Simulation summary

Compound, Space group, System, Method, Remark, Calculated minimum direct energy gap [eV], observed
low cristobalite (silicon dioxide), -, -0.5% uniaxial deformation along [001], DFT (PBEsol), -, 5.924, "unstrained SiO2 (P42/mnm): optical gap = 8.75 eV (single crystal, 290 K, optical absorption threshold)"
LaBiAl2O6, I-42m, under an applied pressure of 1.5 GPa, HSE06+D3(BJ), -, 3.923, -
delafossite LuAgO2, R-3m, -, optB88-vdW, doubtful: the cell isn't fully relaxed, 2.673, -
HfTiZr2O8, P-1, "(001) biaxial strain, ε∥ = +3%, ε⊥ = 0", MS2, -, 2.662, -
HfTiO4, P-4m2, -, DFT-LDA, -, 2.410, -
In2AlAs3, P3m1, -, WC, doubtful: the gap is so narrow that the bands may be crossed or inverted, 0.130, -
ScZn2Se3F, P-6m2, under an applied pressure of 8 GPa, HSE06 hybrid DFT, -, 2.297, -
zinc silicon nitride, R3m, under biaxial strain of +3% in the (10-10) plane, HSE06 hybrid DFT, -, 1.660, -
Be4TeO7, F-43m, -, r2SCAN meta-GGA, -, 2.379, -
Ag3SnP7, P21/m, -, HSE06@PBE, -, 1.294, -
fluorite cadmium(II) fluoride, Fm-3m, -, GW (G0W0@PBE), -, 6.118, smallest direct gap = 8.7 eV
CdMg2ZnTe4, P-42m, +1% uniaxial deformation along [100], HSE06@PBE, -, 2.322, -
NiAs-type barium monoxide, P63/mmc, -, PBE0+SOC, -, 4.559, "BaO (NaCl type, Fm-3m): smallest direct gap = 3.98 eV (single crystal, 2 K, direct gap at X point)"
6H-PbI2, P3m1, -, r2SCAN+rVV10, -, 2.588, PbI2 (P-3m1): band gap = 2.4 eV
WMo3S8, Pmm2, +1% biaxial strain in the (010) plane, HSE06@PBE, -, 1.952, -
Y2O3, R-3c, at 2 GPa, DFT (PBE), -, 4.729, Y2O3 (Ia-3) at ambient pressure: band gap = 5.8 eV
InAlS3, R3c, under biaxial strain of +1% in the (0001) plane, PBE0@PBE, -, 3.353, -
Zr2Br3Cl5, P1, -, PBE+D3(BJ), -, 3.088, -
Mo2SSe3, -, "sheet, +1.6% uniaxial strain along a shortest lattice vector", DFT-LDA, -, 1.595, -
Cd4PTe2Br, Pmm2, +0.8% uniaxial deformation along [100], HSE03, -, 0.913, -
Sr4PtO6, R-3c, -, DFT (PBE), -, 2.264, -
wurtzite gallium(III) nitride, P63mc, under biaxial strain of -2% in the (0001) plane, r2SCAN meta-GGA, -, 2.423, "unstrained GaN (wurtzite, P63mc): band gap = 3.4 eV (at Γ)"
Pb2SnTiO6, P4mm, -, GW (G0W0@PBE), -, 3.800, -
Cu2O, Pn-3m, +2.4% biaxial strain in the (001) plane, DFT (PBE), -, 0.438, "unstrained Cu2O (cuprite, Pn-3m): band gap = 2.2 eV"